* cadmium telluride [I4̄m2], point defect Ag_Cd, +0.75% (001) epitaxial strain, dopant fraction 1/16: DFT-PBEsol a 4.628 angstrom, lattice constant c 6.357 angstrom, ⟨d_NN⟩ (dopant site, 4-fold coordination) 2.739 angstrom, relative change in volume per atom -0.789 %
* GaAlNAs [Pmm2], Si substituting for Ga, 25% Si: DFT-PBE a 3.555 angstrom, b-axis lattice constant 3.723 angstrom, lattice constant c 4.952 angstrom, ⟨d_NN⟩ (dopant site, 2-fold coordination) 1.817 angstrom, relative change in volume per atom -1.179 %
* NiAl [R-3m], under +1.6% of biaxial strain in the (0001) plane ({111} on the underlying cubic axes): DFT-PBE a 2.775 angstrom, lattice constant c 11.61 angstrom
* AlInAg₂Se₄ [I4̄], point defect Ge_Al, site fraction 1/4: DFT-PBEsol a 5.996 angstrom, lattice constant c 11.53 angstrom, ⟨d_NN⟩ (dopant site, 4-fold coordination) 2.512 angstrom, relative change in volume per atom 1.024 %
* t-tellurium: r2SCAN+D3(BJ) a 4.470 angstrom, lattice constant c 5.934 angstrom [expt.: a = 4.456, c = 5.927 Å (A8, 298 K)]
* ordered InAs₀.₈Sb₀.₂ [R3m]: DFT-PBEsol a 4.367 angstrom, lattice constant c 53.56 angstrom
* Ti2C [Fd-3m], B substituting for C, 12.5% B: DFT-PBE a 8.665 angstrom, ⟨d_NN⟩ (dopant site, 6-fold coordination) 2.163 angstrom, relative change in volume per atom 1.015 %
* W3MoSSe7 [P3m1]: PBE+D3(BJ) a 3.260 angstrom, lattice constant c 25.36 angstrom
* β-hafnium nitride iodide: PBE+D3(BJ) a 3.674 angstrom, lattice constant c 31.15 angstrom, D_calc 8.740 g/cm3, nearest-neighbor distance averaged over all atoms 2.441 angstrom, average spacing between neighboring layers 10.38 angstrom [expt.: a = 3.689, c = 31.329 Å (single crystal, single-crystal X-ray diffraction)]
* AlInCdO₄ [Imma], point defect Tl_Cd, site fraction 1/4: DFT-PBE a 6.103 angstrom, b-axis lattice constant 6.509 angstrom, lattice constant c 8.995 angstrom, ⟨d_NN⟩ (dopant site, 4-fold coordination) 2.276 angstrom, relative change in volume per atom 1.508 %
* Sc3InN [P4/mmm], O substituting for N, under -0.5% of biaxial strain in the (001) plane, 16.7% O: DFT-PBE a 4.448 angstrom, lattice constant c 4.484 angstrom, ⟨d_NN⟩ (dopant site, 6-fold coordination) 2.255 angstrom, relative change in volume per atom -0.071 %
* half-Heusler BiNiY [F4̄3m]: DFT-PBEsol a 6.390 angstrom [expt.: a = 6.41 Å (half-Heusler (MgAgAs type), single crystal, X-ray diffraction)]
* ScTlS₂ [P6₃/mmc], biaxially strained by +1% in the (0001) plane: DFT-PBEsol a 3.766 angstrom, lattice constant c 14.64 angstrom [expt.: unstrained ScTlS2 (P63/mmc): a = 3.761, c = 14.942 Å (powder)]
* CdI2-type platinum diselenide, point defect P_Se, site fraction 1/18: PBE+D3(BJ) a 3.763 angstrom, lattice constant c 4.794 angstrom, ⟨d_NN⟩ (dopant site, 3-fold coordination) 2.417 angstrom, relative change in volume per atom -1.151 %
* boron phosphide [Fmm2]: rev-vdW-DF2 a 3.217 angstrom, b-axis lattice constant 7.302 angstrom, lattice constant c 5.556 angstrom, D_calc 2.126 g/cm3, nearest-neighbor distance averaged over all atoms 1.854 angstrom, average spacing between neighboring layers 3.651 angstrom [expt.: BP (sphalerite, F-43m): density = 2.9 g/cm³ (low-temperature form)]
* ordered Sn₀.₇₅Ge₀.₂₅ [P4̄m2], biaxially strained by -1.6% in the (001) plane: DFT-PBE a 4.478 angstrom, lattice constant c 6.547 angstrom
* La2Si2O7 [P21/m]: DFT (r2SCAN) a 5.125 angstrom, b-axis lattice constant 8.666 angstrom, lattice constant c 7.614 angstrom
* WMoSe4 [P-6m2]: rVV10 a 3.354 angstrom, lattice constant c 13.20 angstrom
* CoRuSi₂ [P4/mmm], point defect Ge_Si, site fraction 1/16: DFT-PBEsol a 2.887 angstrom, lattice constant c 5.529 angstrom, ⟨d_NN⟩ (dopant site, 14-fold coordination) 2.675 angstrom, relative change in volume per atom 0.833 %
* Zn₂BaP₂ [I4/mmm], point defect Ga_Zn, Ga doping level: 10%: DFT (r2SCAN) a 4.030 angstrom, lattice constant c 13.14 angstrom, ⟨d_NN⟩ (dopant site, 4-fold coordination) 2.423 angstrom, relative change in volume per atom 0.341 %
* silicon dioxide [Pna2₁]: DFT-PBE a 5.134 angstrom, b-axis lattice constant 7.114 angstrom, lattice constant c 5.084 angstrom, D_calc 2.149 g/cm3, nearest-neighbor distance averaged over all atoms 1.625 angstrom, smallest interatomic separation 1.625 angstrom [expt.: SiO2 (phase not stated): density = 2.65 g/cm³ (crystalline)]
* Zn₂CdO₃ [P3m1]: DFT-PBEsol a 3.309 angstrom, lattice constant c 16.68 angstrom
* VNbTa₂N₄ [P3m1], point defect W_Nb (site 2 of 2), W doping level: 16.7%: DFT-PBEsol a 2.906 angstrom, lattice constant c 21.74 angstrom, ⟨d_NN⟩ (dopant site, 6-fold coordination) 2.148 angstrom, relative change in volume per atom -0.217 %
* Al₄CuRh [I422]: DFT-PBEsol a 5.998 angstrom, lattice constant c 4.991 angstrom, D_calc 5.074 g/cm3, nearest-neighbor distance averaged over all atoms 2.543 angstrom, smallest interatomic separation 2.495 angstrom